NaCl-type calcium selenide (001), 11.8 Å film
functional: DFT (r2SCAN)
electron affinity: 2.34 eV
experiment: CaSe (Fm-3m): electron affinity = 2.32 eV (temperature dependence of conductivity and thermionic emission)

ordered Sn0.5Ge0.5Se2 (#12), freestanding sheet, 1 layer
functional: PBE+D3(BJ)
cleavage energy: 0.37 J m-2

GaB2AsSb2 (#156), Si replacing B (Si_B) (next to 3 As and 1 Sb), 1 in 8
functional: DFT (PBE)
electronic density of states near the Fermi level (within about 0.4 eV): 0.187 states/eV per atom

YAlO3 (yttrium orthoaluminate) (#74), neutral Y monovacancy (V_Y), 40-atom cell, from the pure elements
functional: DFT (r2SCAN)
formation enthalpy: 13.57 eV